Calculations on tetragonal thallium monosulfide [I4/mcm, #140] (at p = 4 GPa) with GGA-PBEsol yield a volume of 22.9 Å³ per atom. Experimentally, TlS (I4/mcm) at ambient pressure has a volume of 25.76 Å³/atom (diffraction).
Calculations on Al2NP [P-6m2, #187] with DFT-LDA yield a volume of 15.8 Å³ per atom.
With WC, we obtain for AgS4Br [I4_1/a, #88] a volume of 25.5 Å³ per atom.
With GGA-PBEsol, we obtain for CdZnSSe [P3m1, #156] (at p = 4 GPa) a volume of 22.0 Å³ per atom.
Calculations on Ge9C [R3m, #160] with GGA-PBE yield a volume of 21.8 Å³ per atom.
With MACE-MPA-0 (machine-learned potential), we obtain for tantalum niobium nitride (TaNb2N3) [Amm2, #38] a volume of 10.9 Å³ per atom.
Calculations on InAlPAs [Pmm2, #25] (ε_[001] = -0.5%, uniaxial) with PET-OMAD-S (machine-learned potential) yield a volume of 24.0 Å³ per atom.
With LAK, we obtain for rock-salt SrS [Fm-3m] a volume of 28.1 Å³ per atom. In experiments on it, the volume is 27.26 Å³/atom (diffraction).
Calculations on TiSi2NbC4 [P3m1, #156] (-2.4% biaxial strain parallel to (0001)) with PET-OMAD-S (machine-learned potential) yield a volume of 11.5 Å³ per atom.
With GGA-PBE, we obtain for yttrium indium nitride (YIn5N6) [C2/m, #12] a volume of 13.3 Å³ per atom.
Calculations on selenium [P3_121, #152] (+3% biaxial strain parallel to (0001)) with PBEsol+D3(BJ) yield a volume of 23.1 Å³ per atom. Measurements on unstrained Se (P3121) find a volume of 26.10 Å³/atom (diffraction).
Calculations on Ga2AlP2As [P3m1] (-3.6% biaxial strain in the (0001) plane) with PET-OMAD-S (machine-learned potential) yield a volume of 19.9 Å³ per atom.